DFT results

Q: What does SevenNet-0 (machine-learned potential) give for Ga5 Y1 Zn1 (P4/mmm)?
A: The elastic modulus C44 is 7.55 GPa, the isotropic Poisson ratio (VRH) is 0.419, the longitudinal sound velocity v_l (polycrystalline) is 3.286 km s⁻¹, the polycrystalline transverse sound velocity is 1.230 km s⁻¹ and the Debye temperature Θ_D from the average sound velocity is 154.8 K.

Q: What does PBEsol give for CsKH2I4 (I422) (at 0.5 GPa)?
A: The atomic volume is 35.9 Å^3/atom.

Task: estimate the PBEsol result for ferroelectric lithium metatantalate ((0001) in-plane biaxial strain of +1.5%) (remark: without LO-TO splitting).
Answer: maximum zone-center phonon frequency (no LO-TO splitting) 901 cm⁻¹

Task: estimate the SCAN result for wolframite-type gallium orthotantalate (P2/c).
Answer: computed band-gap energy 4.02 eV
In the lab, it shows a band gap of 4.61 eV (powder, diffuse reflectance).